GeSnTe4, sheet by PBEsol => ⟨d$_{NN}$⟩ 2.825 Å, thickness d from the bottommost to the topmost atom 3.558 Å, a-axis lattice constant 3.880 Å, cell length b 6.820 Å, Te-site bond length averaged over the 3 nearest neighbours 2.857 Å
MgSnO$_{2}$ (Ama2, No. 40) by PBE => calculated band-gap energy 1.09 eV
MgSnSeTe (Ima2) by SevenNet-0 (machine-learned potential) => mean atomic volume 29.1 Å^3/atom
HfNbNi$_{2}$ (P4/mmm, No. 123) by PBEsol => a-axis lattice constant 3.054 Å, c lattice constant 6.298 Å, mass per unit volume 10.99 g/cc, ⟨d$_{NN}$⟩ 2.662 Å, minimum first-shell distance around Ni 2.651 Å
W$_{3}$GeSi$_{5}$ (Fmm2, No. 42), under an applied pressure of 4 GPa by r2SCAN => mean atomic volume 13.5 Å^3/atom
LiNbS3 (R3c) by HSE06@PBE => calculated min. direct gap 1.889 eV
Cd$_{5}$Hg$_{3}$S$_{7}$Se (R3m, No. 160), +4.5% strain applied along the [0001] axis by PBE => strain-induced change in total energy 10.68 meV per atom, uniaxial stress (tension positive) 2.913 GPa
Cd2SSe (P3m1), +1% uniaxial strain along [0001] by PBEsol => a-axis lattice constant 4.190 Å, c lattice constant 6.935 Å, mass per unit volume 5.289 g/cc, ⟨d$_{NN}$⟩ 2.551 Å, minimum first-shell distance around Cd 2.526 Å, distance from Cd to its farthest first-shell neighbor 2.641 Å
La4AgNiO8 (Cmmm) by PBE+U => mean atomic volume 14.6 Å^3/atom
Ge7Si5 (R3) by PBEsol (remark: doubtful: the gap is so narrow that the bands may be inverted) => hole eff. mass (directional harmonic avg.) 0.147 m_e
Cu$_{4}$AlSi (P$\bar{6}$m2, No. 187) by SevenNet-0 (machine-learned potential) => incompressibility 130 GPa
LaPd$_{2}$Ge$_{2}$ (I4/mmm, No. 139) by PBEsol => mean atomic volume 19.0 Å^3/atom
Nb$_{2}$MoVO$_{8}$ (Pm, No. 6), -2% strain applied along the [100] axis by BLYP => electronic DOS in a window of about ±0.4 eV centered on the Fermi energy 0.531 states/eV per atom, spin polarisation near the Fermi level 18.70 %, max. atomic spin moment m$_{s}$ 1.126 Bohr magnetons
MnSnN$_{2}$ (C2/m, No. 12) by PBE => electronic DOS in a window of about ±0.4 eV centered on the Fermi energy 0.096 states/eV per atom, max. atomic spin moment m$_{s}$ 4.279 Bohr magnetons
zincblende cadmium telluride, (001)-plane biaxial strain: +1.5%, cell clamped out of plane by Stillinger-Weber (force field) => strain-induced change in total energy 3.037 meV per atom, avg. in-plane stress (+ = tension) 0.917 GPa
LaPt$_{5}$ (P6/mmm, No. 191), under biaxial strain of -1.5% in the (0001) plane by PBE => mean atomic volume 18.7 Å^3/atom; vs measured: unstrained LaPt5 (P6/mmm): volume = 18.42 Å³/atom (diffraction)